At the PBEsol+D3(BJ) level, the point defect P_S in ordered Mg0.5Zn0.5S0.25Se0.75 [P3m1, no. 156] (substitution level 1/4) (remark: doubtful: it includes the strain energy of another functional's geometry) shows a ΔE_sub of 3.5 eV.
At the LDA level, the point defect O_C in Hf4C3N [Pm-3m, no. 221] (substitution level 1/12) (remark: doubtful) shows a ΔE_sub of -4.4 eV.
At the PBEsol level, a neutral O interstitial in GaAl2P2As [Imm2] (30-atom cell) shows a max. displacement of host atoms of 0.455 Å.
At the LDA level, BaFe2S4(100) surface [I4/m, no. 87] (7.3 Å thick layer) (remark: doubtful) shows a surface energy σ of 0.4 J/m².
According to LDA, the point defect Fe_Co^0 in Fe3CoB2 [Fmm2, no. 42] (biaxially strained by +1.6% in the (010) plane (tetragonal {110}), cell of 24 atoms) has an average DOS within approximately ±0.4 eV of the Fermi level of 0.934 states/eV per atom, a spin polarization ratio near the Fermi energy of -7.33 %, a total magnetic moment per cell of 21.38 μB and a maximum spin magnetic moment on a single atom of 1.595 μB.
According to PBE, AgO4I [I-42m] has an atomic volume of 17 Å^3/atom. In the lab, AgO4I (I41/a) shows a volume of 14.51 Å³/atom (diffraction).
At the PBE level, YAuPb(110) surface [F-43m, no. 216] (14.3 Å thick layer) shows an average DOS within approximately ±0.2 eV of the Fermi level of 0.388 states/eV per atom.
According to LDA, a freestanding sheet of 2H-WSSe (1 layer thick) (remark: doubtful) has an E_vac − E_CBM of 3.5 eV.
According to r²SCAN, rutile titanium(IV) oxide(001) surface (5.9 Å thick layer) has an E_vac − E_CBM of 4.1 eV. Experiment gives TiO2 (rutile, P42/mnm) an electron affinity of 3.9 eV (approximate).
According to PBEsol, the (010) surface of HfTiSi2 [Pmc21] (5.1 Å film) has an average DOS within approximately ±0.2 eV of the Fermi level of 1.081 states/eV per atom.
At the MACE-MPA-0 (machine-learned potential) level, a neutral In-on-Li antisite in InLiO [P4/mmm] (24-atom cell, from the pure elements) shows a formation energy of 1.4 eV.
According to r²SCAN, the point defect P_Te (next to 3 Bi) in GeBiSbTe4 [R3m, no. 160] (substitution level 1/16) (remark: doubtful: it includes the strain energy of another functional's geometry) has a ΔE_sub of 1.2 eV.
According to HSE06, a freestanding sheet of silicon(IV) selenide has an ionisation energy of 6.6 eV.
According to SCAN, the point defect O_i^0 in ordered Hf0.5Zr0.25Ti0.25O2 [I-42m, no. 121] (24-atom simulation cell, with respect to the elemental phases) (remark: doubtful: it includes the strain energy of another functional's geometry) has a formation energy of 1.7 eV.
According to PBE, the point defect Au_Mn in L12 MnPt3 [Pm-3m, no. 221] (substitution level 1/8) has a ΔE_sub of 1.7 eV.
According to PBEsol, AuAlGa [F-43m, no. 216] has a length of lattice vector a of 6.016 Å, a mass density of 8.957 g cm⁻³, a ⟨dNN⟩ of 2.605 Å and a shortest interatomic distance of 2.605 Å.
At the PBE+D4 level, a freestanding sheet of ordered In0.5Ga0.5S0.5Se0.5 [R3m, no. 160] (2-layer slab) (remark: doubtful) shows an E_vac − E_CBM of 4.8 eV.
At the PBEsol level, the (111) surface of Au [Fm-3m] (7.1 Å film) shows an average DOS within approximately ±0.2 eV of the Fermi level of 0.317 states/eV per atom.
At the r²SCAN level, ordered Cd0.5Hg0.5Te [P3m1, no. 156] shows a length of lattice vector a of 4.640 Å and a length of lattice vector c of 7.606 Å.
At the HSE06@PBE level, the (001) surface of high-temperature clinoenstatite (MgSiO3) [C2/c] (4.9 Å film) shows a theoretical lowest direct bandgap of 5.139 eV. Measurements on bulk MgSiO3 (enstatite, Pbca) find a band gap of 8.8 eV (300 K, normal-incidence specular reflectance).
According to r²SCAN, the (110) surface of WMoSi4 [P4/mmm] (4.5 Å film) has an average DOS within approximately ±0.2 eV of the Fermi level of 0.577 states/eV per atom.
At the RPBE+D3 level, fcc aluminium(111) surface (11.5 Å thick layer) shows an average DOS within approximately ±0.2 eV of the Fermi level of 0.432 states/eV per atom.
According to r²SCAN, platinum digermanide(010) surface [Pnnm, no. 58] (6.2 Å thick layer) has an average DOS within approximately ±0.2 eV of the Fermi level of 0.516 states/eV per atom.
At the PBEsol level, Hf5ZrN6(100) surface [C2/m, no. 12] (14.5 Å thick layer) (remark: doubtful: it includes the strain energy of another functional's geometry) shows a surface energy σ of 3.2 J/m².